Calculated properties

## SnSi7 (Pmm2, orthorhombic), at 1 GPa
PBEsol results
lowest zone-centre optic mode frequency (negative when imaginary): 71.73 1/cm
average lattice thermal conductivity at room temperature: 34.42 W/(m K)
directionally averaged lattice thermal conductivity at room temperature without isotope scattering: 36.80 W/(m K)

## AgRhS2 (R-3m)
PET-OMat-S (machine-learned potential) results
E_f: -0.37 eV per atom

## strontium molybdate (SrMoO4) (R-3m, rhombohedral)
r2SCAN results
volume: 12.1 A^3/atom
experiment: SrMoO4 (I41/a): volume = 14.55 Å³/atom (diffraction)

## TaIrRhAl (R3m)
r2SCAN results
electronic DOS in a window of about ±0.4 eV centered on the Fermi energy: 0.836 states/eV per atom
highest phonon frequency at q = 0 for the cell used in the calculation: 287.0 1/cm

## MgZnPt2Sr (I-4m2, tetragonal)
PBEsol results
ρ(300 K): 11.0 uOhm cm

## AlB4N5 (R3m), -1% biaxial strain in the (0001) plane
PET-OMat-S+D3(BJ) (machine-learned potential) results
average lattice thermal conductivity at room temperature: 216.5 W/(m K)
300 K lattice thermal conductivity (LTC) transverse to the c axis: 283.3 W/(m K)
directionally averaged lattice thermal conductivity at room temperature without isotope scattering: 264.4 W/(m K)

## tetragonal silver indium selenide, +0.5% biaxial strain in the (110) plane
HSE06 results
lowest zone-centre optic mode frequency (negative when imaginary): 31.45 1/cm

## LaCu2BiO2S2 (P4mm)
r2SCAN results
remark: doubtful
hole effective mass (harmonic mean over directions): 1.513 m_0

## TaTiO4 (I41md, tetragonal)
r²SCAN+rVV10 results
magnetic moment per atom: 0.17 μB/atom

## ZrOHI (R-3m, rhombohedral)
MACE-MPA-0+D3(BJ) (machine-learned potential) results
E_f: -1.84 eV per atom

## FeCe2KO6 (R-3, rhombohedral)
PBEsol results
c44: 20.03 GPa
Voigt-Reuss-Hill Poisson ratio ν_VRH: 0.283
isotropic aggregate V_P: 4.588 km s⁻¹
aggregate shear-wave velocity V_S: 2.522 km s⁻¹
θ_D from the mean sound velocity: 337.9 K

## ZnHg3SeTe3 (R3m)
r2SCAN results
volume: 32.1 A^3/atom

## SiGe3O8 (P-4), +2.4% biaxial strain in the (001) plane, other dimensions held
r2SCAN results
remark: without LO-TO splitting
ω_max(Γ): 1049 1/cm

## Ti2Ga (I4/mmm)
N12 results
electronic DOS in a window of about ±0.2 eV centered on the Fermi energy: 0.895 states/eV per atom
average Fermi velocity: 2.576 10⁵ m/s

## PbZnAs2 (I-42d, tetragonal), on the lattice of ZnGeAs2
r2SCAN results
remark: doubtful: the gap is so narrow that the bands may be crossed or inverted
computed E_g: 0.02 eV

## PbHgSe2 (P3m1)
r2SCAN results
volume: 34.0 A^3/atom

## PtAu (P63/mmc)
r2SCAN results
volume: 16.3 A^3/atom

## phi-In2Ag, -1.5% biaxial strain in the (110) plane
HISS results
remark: without LO-TO splitting
ω_max(Γ): 195 1/cm

## Cu2ScLa (P4/mmm, tetragonal)
PBEsol results
lowest zone-centre optic mode frequency (negative when imaginary): 75.49 1/cm

## Mo2W3C5 (P-6m2, hexagonal)
optB86b-vdW results
volume: 10.4 A^3/atom

## Rb3TeF (Pm-3m, cubic), +3% biaxial strain in the (001) plane, other dimensions held
DD-r²SCANH+SOC results
computed lowest direct bandgap: 3.684 eV

## Al2Na2P2S (C2/m, monoclinic)
LAK results
remark: doubtful: it includes the strain energy of another functional's geometry
E_f: -0.91 eV per atom

## In2BiSbTe6 (Cm, monoclinic)
optB88-vdW results
remark: doubtful: it includes the strain energy of another functional's geometry
E_f: -0.21 eV per atom

## V3Se2 (I4/mmm), on the lattice of V3Te2
r²SCAN+D3(BJ) results
lowest zone-centre optic mode frequency (negative when imaginary): 29.74 1/cm

## AlMoTi2N2 (Imm2, orthorhombic), at 8 GPa
r2SCAN results
lowest zone-centre optic mode frequency (negative when imaginary): 147.2 1/cm

## SnLa4Ge3 (Cm, monoclinic), -1% biaxial strain in the (010) plane
PBEsol results
remark: without LO-TO splitting
ω_max(Γ): 176 1/cm

## CuSi (Immm, orthorhombic), at 7.5 GPa
r²SCAN+rVV10 results
electronic DOS in a window of about ±0.2 eV centered on the Fermi energy: 0.230 states/eV per atom

## Sn2Ge4SiC (Fmm2)
vdW-DF2 results
volume: 24.9 A^3/atom

## GaPtZr4 (I422, tetragonal)
PBEsol results
bulk modulus: 132 GPa

## CsBrF2 (P63/mmc, hexagonal)
BEEF-vdW results
hole effective mass (harmonic mean over directions): 3.939 m_0
c11: 15.17 GPa
c12: 9.83 GPa
c13: 10.66 GPa
c33: 17.05 GPa

## Cu2TeI2Br4 (P-1, triclinic)
HSE06+D3(BJ) results
hole effective mass (harmonic mean over directions): 0.748 m_0
Hill shear modulus: 9.29 GPa
modulus of elasticity (Hill average): 24.11 GPa
highest phonon frequency at q = 0 for the cell used in the calculation: 193.4 1/cm
energy of mixing ΔE_mix (reference states: Cu2TeBr6 and Cu2TeI6, both in space group R-3): 4.905 meV atom⁻¹
Voigt-Reuss-Hill Poisson ratio ν_VRH: 0.297

## bismuth indate (BiInO3) (R3c, rhombohedral)
DD-RSH-CAM results
computed E_g: 4.82 eV